{"formula": "O15S2Te2W", "sg": "P-1", "xc": "r²SCAN+D4", "calculated direct band gap [eV]": 1.79}
{"formula": "Ge3ThY3", "sg": "R3c", "case": "compare: mixture", "xc": "DFT (LDA)", "DFT-LDA atomic volume [Å3/atom]": 23.75, "formation energy in the local density approximation [eV atom⁻¹]": -0.864}
{"formula": "AuBiCa6Cu5P5", "sg": "P-62m", "xc": "r²SCANh", "calculated energy band gap [eV]": 0.44}
{"formula": "NPd2Zr2", "sg": "P-3m1", "case": "(0001) face", "xc": "DFT-r2SCAN", "γ_surf [J/m²]": 0.99}
{"formula": "Ga7Na4Pt6", "sg": "Im-3m", "xc": "DFT-r2SCAN", "formation energy per atom [eV atom⁻¹]": -0.38}
{"formula": "LaSb", "sg": "P63/mmc", "case": "(0001) face", "xc": "r²SCAN+rVV10", "γ_surf [J/m²]": 0.59}
{"formula": "CaN10Nb4Ti2", "sg": "Cm", "case": "interstitial He", "xc": "DFT-r2SCAN", "remark": "in a cell of 34 atoms", "binding energy (BE) of one additional He atom [eV]": -0.47, "relaxation volume of one He interstitial [Å³]": 1.0}
{"formula": "H3Li3Pd2", "sg": "P63/mmc", "xc": "DFT-r2SCAN", "mean atomic volume [Å3/atom]": 10.9}
{"formula": "Ca6O8Sn", "sg": "P63/mmc", "xc": "DFT-HSE06", "calculated direct band gap [eV]": 4.67, "D_calc [g cm⁻³]": 3.74, "E_compound − E_competing phases [meV atom⁻¹]": 39}
{"formula": "Zn16Ti15WO48", "sg": "R3", "xc": "r²SCANh", "calculated energy band gap [eV]": 1.38}
{"formula": "Cu3O", "sg": "I-4m2", "xc": "DFT-r2SCAN", "total magnetic moment per atom [μB/atom]": 0.00}
{"formula": "CdGa2SiAs4", "sg": "I-42m", "xc": "DFT-HSE06", "calculated energy band gap [eV]": 1.26}
{"formula": "GeLi2SrTe4", "sg": "I-42m", "case": "(100) face", "xc": "r²SCAN+rVV10", "valence band maximum below the vacuum level [eV]": 5.87}
{"formula": "BiORb3", "sg": "Cm", "xc": "DFT-HSE06", "calculated direct band gap [eV]": 1.27}
{"formula": "HfNbO4", "sg": "P21/c", "xc": "DFT-r2SCAN", "formation energy per atom [eV atom⁻¹]": -3.27}
{"formula": "Al2O6SrTh", "sg": "P4/mmm", "xc": "DFT-r2SCAN", "D_calc [g cm⁻³]": 7.26, "E_compound − E_competing phases [meV atom⁻¹]": 32, "cohesive energy [eV atom⁻¹]": 6.75}
{"formula": "CaFe2AsN", "sg": "Cmcm", "xc": "DFT-HSE06", "calculated energy band gap [eV]": 0.00}
{"formula": "AuPdTl3", "sg": "P3m1", "case": "(0001) face, slab: large", "xc": "DFT-r2SCAN", "DFT-r2SCAN adsorption energy of atomic hydrogen [eV]": -0.07, "E_ads of CO (r2SCAN) [eV]": -0.84, "difference in adsorption energy (H minus CO) at the r2SCAN level [eV]": 0.77}
{"formula": "Si3Ta4V", "sg": "I4/mcm", "xc": "DFT-r2SCAN", "shear elastic modulus [GPa]": 126, "tensile modulus [GPa]": 318}
{"formula": "1T-HfS2", "case": "without spin polarization", "xc": "r²SCAN+rVV10", "formation energy per atom [eV atom⁻¹]": -1.82}
{"formula": "CrInNbO7", "sg": "P-3", "xc": "r²SCAN+rVV10", "mean atomic volume [Å3/atom]": 13.5}
{"formula": "N4Si3", "sg": "P2/m", "xc": "DFT-HSE06", "calculated direct band gap [eV]": 5.03, "lab value": "N4Si3 (cubic spinel, Fd-3m): band gap = 4.8 eV (powder, soft X-ray absorption and emission spectroscopy)"}
{"formula": "Al7Cu4GaNi4", "sg": "P4mm", "case": "neutral Cu monovacancy, Cu-rich", "xc": "DFT-r2SCAN", "E_form [eV]": 0.38}
{"formula": "Al2NdO6Sm", "sg": "R32", "case": "(10-14) face", "xc": "DFT-r2SCAN", "remark": "4f levels left out", "valence band maximum below the vacuum level [eV]": 6.67}